Calculated properties

[hybrid DFT (HSE06)] MgS (Pm-3n): calculated band gap = 4.07 eV
[an optimally tuned hybrid with spin-orbit coupling] hexagonal cesium cadmium tribromide: calculated band gap = 5.53 eV [measured: optical gap = 4.1 eV (experimental value quoted from earlier work)]
[r²SCAN+U] cobaltic fluoride (I4/mcm): calculated band gap = 2.45 eV
[hybrid DFT (HSE06)] CsTcO(OH)F2 (Pnma): calculated band gap = 2.75 eV
[HSEsol] AgInBr2 (Cmcm): calculated band gap = 2.48 eV
[hybrid DFT (HSE06)] beta′-lithium nickel phosphate: calculated band gap = 5.05 eV [measured: LiNiPO4 (Pnma): optical gap = 5.1 eV (powder, main absorption edge in diffuse reflectance)]
[hybrid DFT (HSE06)] BiRuSe (P21/c): calculated band gap = 0.94 eV
[revPBE+D3] CNCl (Pmmn): calculated band gap = 5.84 eV
[r²SCAN+D4] lutetium oxide fluoride (R-3m): calculated band gap = 5.21 eV
[DFT (PBE)] L12 Co3Pt: calculated band gap = 0.00 eV
[hybrid DFT (HSE06)] NaMgAlI6 (P-1): calculated band gap = 3.76 eV
[DFT (r2SCAN)] ZnRu2O6 (P42/mnm): calculated band gap = 0.29 eV